Calculated properties

Calculations on In7NP6 [R3m] with GFN1-xTB (tight binding) yield a V/N of 25.3 A^3/atom.
With DFT (r2SCAN), we obtain for AlO$_4$W [C2/m, no. 12] ((010) in-plane biaxial strain of +1%) a V/N of 10.0 A^3/atom. Experiment gives unstrained AlO4W (C2/m) a volume of 9.78 Å³/atom (diffraction).
With PET-OMat-S (machine-learned potential), we obtain for Hf$_2$MnPt$_4$V [Cmmm, no. 65] a V/N of 16.1 A^3/atom.
With MACE-MPA-0 (machine-learned potential), we obtain for Sc$_3$SeTe$_2$ [P$\bar{3}$m1, no. 164] (uniaxial [0001] strain of -4.5%) a V/N of 23.6 A^3/atom.
Calculations on C$_5$Hf$_3$NV$_3$ [P4/mmm, no. 123] with DFT (PBEsol) yield a V/N of 10.5 A^3/atom.
With BEEF-vdW, we obtain for NbVW [P-3m1] a V/N of 15.9 A^3/atom.
Calculations on GeRhTa [F$\bar{4}$3m, no. 216] with DFT-LDA yield a V/N of 16.9 A^3/atom.
Calculations on 6H-CSi [P6$_3$mc, no. 186] with PET-MAD-S 1.6 (machine-learned potential) yield a V/N of 10.4 A^3/atom. In the lab, it shows a volume of 10.36 Å³/atom (6-layer polytype, diffraction).
With DFT (PBEsol), we obtain for Cs2MgSnTe4 [I-42m] a V/N of 37.7 A^3/atom.
With PET-MAD-S 1.6 (machine-learned potential), we obtain for PtSe2 [Pnnm] (remark: doubtful: it relaxed to a cell whose proportions differ from the given one's by over 8%) a V/N of 20.7 A^3/atom. In the lab, PtSe2 (P-3m1) shows a volume of 20.18 Å³/atom (diffraction).
Calculations on 1T-HfS2 [P-3m1] with rev-vdW-DF2 (remark: doubtful: two programs disagree under rev-vdW-DF2) yield a V/N of 22.3 A^3/atom.
Calculations on ordered Sc$_{0.75}$Ga$_{0.25}$N [I4/mmm, no. 139] (at 2.5 GPa) with DFT (r2SCAN) yield a V/N of 10.9 A^3/atom.
Calculations on SSbZr$_2$ [R3m, no. 160] with r2SCAN+rVV10 yield a V/N of 20.8 A^3/atom.
Calculations on ordered Sc$_{0.25}$In$_{0.25}$Al$_{0.25}$Ga$_{0.25}$N [Cm, no. 8] with hybrid DFT (HSE06) yield a V/N of 10.5 A^3/atom.
With DFT-LDA, we obtain for Cu$_3$LiSSe [P3m1, no. 156] a V/N of 18.8 A^3/atom.
With MACE-MPA-0+D3(BJ) (machine-learned potential), we obtain for KI2 [R-3m] a V/N of 58.7 A^3/atom.